formula & space group & system & theory & result & lab value \\
\hline
trigonal SnSi₅C₆ & P3m1 & +2.25% biaxial strain parallel to (0001) & GFN1-xTB (tight binding) & average electron effective mass 0.80 m₀ & - \\
hexagonal GdYN₂ & P6̄m2 & external pressure of 5 GPa & PET-OMat-S (machine-learned potential) & V/N 17 Å³ per atom & - \\
trigonal CuSbSe₂ & P3m1 & - & HSE06 & calculated energy gap 0.0 eV & CuSbSe2 (phase not stated): band gap = 1.1 eV (approximate) \\
Rb2LiVS4 & Fddd & - & GGA-PBEsol & direction-averaged hole mass mh (harmonic mean) 1.884 m₀ & - \\
rhombohedral CoNiCu₂ & R3̄m & - & MACE-MPA-0 (machine-learned potential) & V/N 11 Å³ per atom & - \\
L10 NiFe & P4/mmm & - & EAM (force field) & minimum optical phonon frequency ω_min at the Γ point (imaginary modes negative) 199.9 cm-1 & - \\
cubic Ti₃Hg & Pm3̄m & - & GGA-PBE & V/N 18 Å³ per atom & volume = 18.07 Å³/atom (diffraction) \\
LiBiPb2O6 & R3 & -1% biaxial strain in the (0001) plane & AM05 & calculated energy gap 0.8 eV & - \\
HfGeTi2O8 & Pmm2 & -1% biaxial strain in the (001) plane & rVV10 & direction-averaged hole mass mh (harmonic mean) 2.229 m₀; E_strained − E_unstrained 2.570 meV atom⁻¹; avg. in-plane stress (+ = tension) -3.558 GPa & - \\
tetragonal MnFeNi₆ & P4/mmm & +0.5% biaxial strain parallel to (001) & GGA-PBEsol & unit-cell edge length a 3.518 Å; c-axis lattice parameter 6.969 Å; density 8.915 g/cm^3; average distance from each atom to its closest neighbor 2.464 Å; minimum distance from Mn to its nearest neighbors 2.487 Å; longest center-to-vertex distance in the Mn coordination polyhedron 2.495 Å & - \\
monoclinic Sb₂S₃ & C2/m & -3% biaxial strain parallel to (001) & PBE+D3(BJ) & unit-cell edge length a 13.62 Å; cell length b 3.685 Å; c-axis lattice parameter 9.381 Å; density 4.816 g/cm^3; average distance from each atom to its closest neighbor 2.504 Å; minimum distance from Sb to its nearest neighbors 2.478 Å & unstrained Sb2S3 (black, Pnma): density = 4.64 g/cm³ (298 K) \\
monoclinic RuNiGe₂ & P2₁ & - & GGA-PBEsol & minimum distance from Ru to its nearest neighbors 2.432 Å; longest center-to-vertex distance in the Ru coordination polyhedron 2.997 Å & - \\